DFT results

1T-VSe2 in P-3m1, +0.8% biaxial strain in the (0001) plane
functional: r²SCAN+D3(BJ)
remark: without LO-TO splitting
ω_max(Γ): 309 cm⁻¹

CuAlBr4 (cuprous aluminum tetrabromide) in I-4, lattice parameters set to CuAlCl4 values
functional: DFT-r2SCAN
remark: without LO-TO splitting
ω_max(Γ): 406 cm⁻¹

Mo2Nb2CN3 in Pmm2
functional: PET-OMat-S (machine-learned potential)
remark: without LO-TO splitting
ω_max(Γ): 634 cm⁻¹

HgSe (mercury(II) selenide) in Pnma, biaxially strained by -0.75% in the (100) plane
functional: PET-OMAD-S+D3(BJ) (machine-learned potential)
remark: doubtful: it relaxed to a cell whose proportions differ from the given one's by over 8%; without LO-TO splitting
ω_max(Γ): 195 cm⁻¹
measured: unstrained HgSe (F-43m): highest zone-centre phonon 132 cm⁻¹ (far-infrared reflectivity)

CsLiGeF6 in P312
functional: DFT-r2SCAN
remark: without LO-TO splitting
ω_max(Γ): 610 cm⁻¹

HgCN2 in P21/c, +2.4% uniaxial strain along [001]
functional: rVV10
remark: without LO-TO splitting
ω_max(Γ): 2023 cm⁻¹

ScGaN2 in P3m1, [1-100] axis strained uniaxially by -3%
functional: DFT-PBEsol
remark: without LO-TO splitting
ω_max(Γ): 628 cm⁻¹

CdGe3C2 in P3m1, P = 5 GPa
functional: DFT-r2SCAN
remark: without LO-TO splitting
ω_max(Γ): 777 cm⁻¹

Sr2AuO2Br in R-3m
functional: DFT-r2SCAN
remark: without LO-TO splitting
ω_max(Γ): 595 cm⁻¹

MgY3C in Pm-3m
functional: DFT (LDA)
remark: without LO-TO splitting
ω_max(Γ): 261 cm⁻¹

BaZnSi2N4 in I-4
functional: DFT-PBEsol
remark: without LO-TO splitting
ω_max(Γ): 897 cm⁻¹

tetragonal zircon bismuth orthovanadate in I41/amd
functional: DFT-PBEsol
remark: without LO-TO splitting
ω_max(Γ): 862 cm⁻¹
measured: highest zone-centre phonon 858 cm⁻¹ (Raman)